Computed values

Q: What does DFT-PBEsol give for a (1 1 0)-oriented VNiO₄ surface (C2/c, no. 15) (4.5 Å film)?
A: The magnetization M is 0.1 μ_B/atom.

Task: estimate the vdW-DF2 result for Ir2Co4Ni (Imm2).
Answer: magnetization M 0.8 μ_B/atom

Task: estimate the DFT (LDA) result for the (10-10) surface of Ni3Al (P63/mmc) (8.7 Å film).
Answer: magnetization M 0.1 μ_B/atom

Q: What does DFT-r2SCAN give for a (110)-cut slab of AlMn₂Mo (about 8 Å thick, with Sn for the outermost Al) (remark: doubtful)?
A: The magnetization M is 1.2 μ_B/atom.

Q: What does DFT-PBEsol give for the (101) surface of Mn2NiAl3 (P4/mmm) (8.0 Å film)?
A: The magnetization M is 0.8 μ_B/atom.

Task: estimate the DFT-r2SCAN result for GdAlF6 (Fm-3m).
Answer: magnetization M 0.9 μ_B/atom

Q: What does DFT-r2SCAN give for Fe3RuGa2 (P1)?
A: The magnetization M is 1.5 μ_B/atom.

Task: estimate the DFT-PBEsol result for Ga₄Ni₄RuFe₃Mn₄ (P4̄3m, no. 215).
Answer: magnetization M 1.0 μ_B/atom

Q: What does DFT-r2SCAN give for the (110) surface of NpSe (Fm-3m) (8.0 Å film)?
A: The magnetization M is 2.2 μ_B/atom.

Q: What does DFT-PBEsol give for PdCo₄Hf₅ (P4/mmm, no. 123)?
A: The magnetization M is 0.2 μ_B/atom.

Task: estimate the DFT-r2SCAN result for a (0001)-oriented Cu₃Pd₃Cr surface (P6₃/m, no. 176) (6.6 Å film) (remark: not the ground state).
Answer: magnetization M 0.6 μ_B/atom

Task: estimate the TASK result for a 2D sheet of Mn₂PbBr₆ (C2/m, no. 12) (2 layers).
Answer: magnetization M 1.1 μ_B/atom

Q: What does rMGGAC give for a (112̄0)-oriented CrFrSe₂ surface (R3m, no. 160) (3.9 Å film)?
A: The magnetization M is 0.8 μ_B/atom.

Experiment gives GaNiFe2 (inverse Heusler, Hg2CuTi type, F-43m) a saturation moment per atom of 1.222 μB (SQUID magnetometry).
Task: estimate the LDA+SOC result for GaNiFe₂ (I4/mmm, no. 139).
Answer: magnetization M 1.1 μ_B/atom

Q: What does DFT-r2SCAN give for the (110) surface of Ti2CoCu (P4mm) (4.3 Å film)?
A: The magnetization M is 0.0 μ_B/atom.

Q: What does DFT-r2SCAN give for a (0 1 0)-oriented In₂Co surface (Fddd, no. 70) (7.0 Å film)?
A: The magnetization M is 0.5 μ_B/atom.

Task: estimate the DFT-r2SCAN result for the (10-11) surface of AlB2-type CrB2 (P6/mmm) (3.9 Å film).
Answer: magnetization M 0.3 μ_B/atom

Task: estimate the DFT-PBEsol result for a (112̄0)-oriented Al₄AgNi₃ surface (R3m, no. 160) (5.4 Å film).
Answer: magnetization M 0.2 μ_B/atom

Q: What does DFT-PBEsol give for CrInO₃ (Pnma, no. 62) (remark: not the ground state)?
A: The magnetization M is 0.6 μ_B/atom.

Q: What does r2SCAN+rVV10 give for a (112̄0)-oriented CoRu₂ surface (P6̄m2, no. 187) (5.3 Å film) (remark: doubtful)?
A: The magnetization M is 1.0 μ_B/atom.

Task: estimate the DFT-r2SCAN result for a 2D sheet of Sn₃V₂S₁₀ (C2/m, no. 12) (2 layers).
Answer: magnetization M 0.1 μ_B/atom

Q: What does DFT-HSE06 give for a (0 0 1)-oriented Fe₃Si₄ surface (C2/m, no. 12) (8.9 Å film)?
A: The magnetization M is 0.8 μ_B/atom.

Task: estimate the DFT-r2SCAN result for a (1 0 1)-oriented Fe₃Ti₂Sc surface (P4/mmm, no. 123) (11.2 Å film) (remark: doubtful).
Answer: magnetization M 0.4 μ_B/atom

Task: estimate the DFT-PBEsol result for O'3-NaNiO2 (C2/m).
Answer: magnetization M 0.2 μ_B/atom